monoclinic Lu$_2$MoO$_6$ [C2/c]; r2SCAN (remark: without LO-TO splitting); top zone-centre optical mode 879 1/cm
tetragonal SmVO$_4$ [I4$_1$/amd]; r2SCAN (remark: without LO-TO splitting); top zone-centre optical mode 906 1/cm; vs experimental value: highest zone-centre phonon 873 cm⁻¹ (powder, Raman scattering)
triclinic Gd$_2$W$_2$O$_9$ [P$\bar{1}$]; r2SCAN (remark: without LO-TO splitting); top zone-centre optical mode 929 1/cm
tetragonal BaCaMn$_2$O$_5$ [P4/mmm]; r2SCAN+U (remark: without LO-TO splitting); top zone-centre optical mode 530 1/cm